crystal  space group  theory  remark  result  experiment
Al2In2Sb3N  Cmm2  MACE-MPA-0 (machine-learned potential)  -  polycrystalline shear modulus in the Voigt-Reuss-Hill approximation 15.60 GPa; E$_{VRH}$ 42.66 GPa; highest Γ-point phonon frequency of the simulation cell 536.5 1/cm; ΔH$_{mix}$ relative to In$_4$Sb$_3$N (P-43m) and Al$_4$Sb$_3$N (P-43m) -10.27 meV atom⁻¹; Hill-averaged Poisson ratio 0.368; longitudinal acoustic velocity (polycrystalline average) 3.779 km s⁻¹  -
rocksalt PbSe  Fm-3m, #225  PBEsol  -  polycrystalline shear modulus in the Voigt-Reuss-Hill approximation 29.62 GPa; E$_{VRH}$ 75.16 GPa; c$_{11}$ 136.7 GPa; c$_{12}$ 12.90 GPa; c$_{44}$ 17.18 GPa; Hill-averaged Poisson ratio 0.269  shear modulus 26.2 GPa (isotropic average of measured elastic constants), Young's modulus 65.2 GPa (300 K, from measured sound speeds, ultrasonic pulse-echo), C11 123.7 GPa (rock salt, 298 K), C12 19.7 GPa (rock salt, 77.4 K), C44 15.91 GPa (298 K), Poisson's ratio 0.29 (300 K, from measured sound speeds, ultrasonic pulse-echo)
Sn$_2$PbGe$_3$Si$_4$  Pm, #6  PET-MAD-S 1.6 (machine-learned potential)  -  polycrystalline shear modulus in the Voigt-Reuss-Hill approximation 31.87 GPa; E$_{VRH}$ 81.14 GPa; highest Γ-point phonon frequency of the simulation cell 461.6 1/cm; ΔH$_{mix}$ relative to Sn$_3$Ge$_3$Si$_4$ (Cm) and Pb$_3$Ge$_3$Si$_4$ (Cm) -1.503 meV atom⁻¹; Hill-averaged Poisson ratio 0.273; longitudinal acoustic velocity (polycrystalline average) 4.525 km s⁻¹  -
Sr$_2$CaPbO  P4/mmm, #123  WC  doubtful  polycrystalline shear modulus in the Voigt-Reuss-Hill approximation 40.98 GPa; E$_{VRH}$ 97.21 GPa; Hill-averaged Poisson ratio 0.186; longitudinal acoustic velocity (polycrystalline average) 4.303 km s⁻¹; aggregate shear-wave velocity V$_S$ 2.672 km s⁻¹; θ$_D$ from the mean sound velocity 298.4 K  -
TiIn$_3$O$_6$  R3, #146  MACE-MPA-0 (machine-learned potential)  -  polycrystalline shear modulus in the Voigt-Reuss-Hill approximation 51.50 GPa; E$_{VRH}$ 137.9 GPa; highest Γ-point phonon frequency of the simulation cell 486.8 1/cm; ΔH$_{mix}$ relative to In$_2$O$_3$ (R-3c) and Ti$_2$O$_3$ (R-3c) 35.27 meV atom⁻¹  -
ZrTiGe$_2$Si$_2$  C2, #5  MACE-MPA-0 (machine-learned potential)  -  polycrystalline shear modulus in the Voigt-Reuss-Hill approximation 83.59 GPa; E$_{VRH}$ 207.7 GPa  -
Zn$_2$SeTe  P3m1, #156  PBEsol  -  polycrystalline shear modulus in the Voigt-Reuss-Hill approximation 25.24 GPa; E$_{VRH}$ 65.81 GPa; c$_{11}$ 91.25 GPa; c$_{12}$ 41.31 GPa; c$_{13}$ 31.98 GPa; c$_{33}$ 110.5 GPa  -
tetragonal TlInTe$_2$  I4/mcm, #140  r2SCAN  -  polycrystalline shear modulus in the Voigt-Reuss-Hill approximation 13.06 GPa; E$_{VRH}$ 32.93 GPa; c$_{11}$ 34.40 GPa; c$_{12}$ 15.70 GPa; c$_{13}$ 12.91 GPa; c$_{33}$ 59.23 GPa  -
BPSO3  P1  MACE-MPA-0 (machine-learned potential)  -  polycrystalline shear modulus in the Voigt-Reuss-Hill approximation 50.53 GPa; E$_{VRH}$ 112.9 GPa; highest Γ-point phonon frequency of the simulation cell 1022 1/cm; ΔH$_{mix}$ relative to BPO$_4$ (I-4) and BPS$_4$ (I-4) 102.5 meV atom⁻¹; Hill-averaged Poisson ratio 0.117; longitudinal acoustic velocity (polycrystalline average) 6.781 km s⁻¹  -
rock-salt NaCl  Fm-3m  PBE  -  polycrystalline shear modulus in the Voigt-Reuss-Hill approximation 14.65 GPa; E$_{VRH}$ 36.63 GPa; c$_{11}$ 49.86 GPa; c$_{12}$ 11.78 GPa; c$_{44}$ 12.28 GPa; Hill-averaged Poisson ratio 0.251  shear modulus 14.7 GPa (polycrystal, 98% dense), Young's modulus 40 GPa (polycrystal, hot forged), C11 48.7 GPa (cubic, single crystal, 298 K), C12 12.4 GPa (single crystal, 298 K, adiabatic), C44 12.6 GPa (rock-salt, single crystal, 293 K), Poisson's ratio 0.249 (NaCl type, polycrystal, Voigt average from single-crystal elastic constants)
AgCu$_2$Sn  P2$_1$/m, #11  PET-OMAD-S (machine-learned potential)  -  polycrystalline shear modulus in the Voigt-Reuss-Hill approximation 30.05 GPa; E$_{VRH}$ 82.29 GPa; Hill-averaged Poisson ratio 0.369; longitudinal acoustic velocity (polycrystalline average) 3.887 km s⁻¹; aggregate shear-wave velocity V$_S$ 1.770 km s⁻¹; θ$_D$ from the mean sound velocity 239.2 K  -
MgTiO$_3$  C2/m, #12  rigid-ion Morse (force field)  doubtful: it relaxed to a cell whose proportions differ from the given one's by over 8%  polycrystalline shear modulus in the Voigt-Reuss-Hill approximation 54.88 GPa; E$_{VRH}$ 138.9 GPa; Hill-averaged Poisson ratio 0.266; longitudinal acoustic velocity (polycrystalline average) 7.055 km s⁻¹; aggregate shear-wave velocity V$_S$ 3.986 km s⁻¹; θ$_D$ from the mean sound velocity 583.9 K  MgTiO3 (R-3): Debye temperature 687 K (from elastic constants, from the density and sound velocities measured by Liebermann); MgTiO3 (ilmenite structure, R-3): longitudinal speed of sound 8.38 km/s (polycrystal), transverse speed of sound 4.49 km/s (polycrystal)
LuScGe$_2$O$_7$  C2, #5  MACE-MPA-0 (machine-learned potential)  -  polycrystalline shear modulus in the Voigt-Reuss-Hill approximation 51.26 GPa; E$_{VRH}$ 137.1 GPa; highest Γ-point phonon frequency of the simulation cell 876.2 1/cm; Hill-averaged Poisson ratio 0.337; longitudinal acoustic velocity (polycrystalline average) 6.183 km s⁻¹; aggregate shear-wave velocity V$_S$ 3.068 km s⁻¹  -
Na$_2$TaNbO$_6$  R3, #146  PBE  -  polycrystalline shear modulus in the Voigt-Reuss-Hill approximation 38.58 GPa; E$_{VRH}$ 99.51 GPa; c$_{11}$ 199.6 GPa; c$_{12}$ 95.64 GPa; c$_{13}$ 26.85 GPa; c$_{33}$ 93.38 GPa  -
Ga$_3$Al$_2$As$_3$P$_2$  Cm, #8  PET-OMAD-S (machine-learned potential)  -  polycrystalline shear modulus in the Voigt-Reuss-Hill approximation 39.02 GPa; E$_{VRH}$ 99.02 GPa; highest Γ-point phonon frequency of the simulation cell 414.9 1/cm; ΔH$_{mix}$ relative to Ga$_3$Al$_2$P$_5$ (Cm) and Ga$_3$Al$_2$As$_5$ (Cm) 6.475 meV atom⁻¹  -
rocksalt SnTe  Fm-3m, #225  SevenNet-l3i5 (machine-learned potential)  -  polycrystalline shear modulus in the Voigt-Reuss-Hill approximation 22.17 GPa; E$_{VRH}$ 55.91 GPa; c$_{11}$ 107.2 GPa; c$_{12}$ 4.92 GPa; c$_{44}$ 11.67 GPa; Hill-averaged Poisson ratio 0.261  shear modulus 20.8 GPa (isotropic average of measured elastic constants), Young's modulus 51.2 GPa (ultrasonic pulse echo), C11 109.3 GPa (298 K), C12 2.1 GPa (298 K), C44 9.7 GPa (single crystal), Poisson's ratio 0.267 (isotropic average of measured elastic constants)